[r²SCAN+rVV10] cesium hexaiodotellurate (P-3m1, No. 164): volume = 44.6 Å³ per atom
[r²SCAN+rVV10] RbHgF3 (C2/m, No. 12): volume = 19.0 Å³ per atom; vs measured: RbHgF3 (Pm-3m): volume = 17.86 Å³/atom (diffraction)
[r²SCAN+U] CePt3Cr4O12 (Im-3): volume = 10.4 Å³ per atom
[r²SCAN+rVV10] NaBaTeF (P4/nmm, No. 129): volume = 27.1 Å³ per atom
[r2SCAN meta-GGA] Ca4Fe4O11 (P1): volume = 11.4 Å³ per atom
[r2SCAN meta-GGA] Li2ScTl (Fm-3m, No. 225): volume = 17.8 Å³ per atom
[r2SCAN meta-GGA] Ca5PdSn2 (Fmmm, No. 69): volume = 29.9 Å³ per atom
[r2SCAN meta-GGA] calcium nitride (I4/mmm, No. 139): volume = 18.9 Å³ per atom
[r²SCAN+U] RbFePdF6 (P4/nmm, No. 129): volume = 15.5 Å³ per atom
[r²SCANh] Sr2YSbO6 (Fm-3m, No. 225): volume = 14.2 Å³ per atom
[vdW-DF-cx] Mg2TeBr2 (R-3m, No. 166): volume = 27.1 Å³ per atom
[r²SCAN+rVV10] AgPS3 (C2/m, No. 12): volume = 21.0 Å³ per atom; vs measured: volume = 21.13 Å³/atom (diffraction)
[DFT (PBE)] U3Fe4Ge4 (Immm, No. 71): volume = 16.6 Å³ per atom
[DFT (PBE)] RbLiCl2 (Cmcm, No. 63): volume = 27.9 Å³ per atom
[r2SCAN meta-GGA] KRh2Te2 (I4/mmm, No. 139), spin-restricted: volume = 25.1 Å³ per atom
[r²SCAN0] Cs3Ca2Br7 (I4/mmm, No. 139): volume = 39.5 Å³ per atom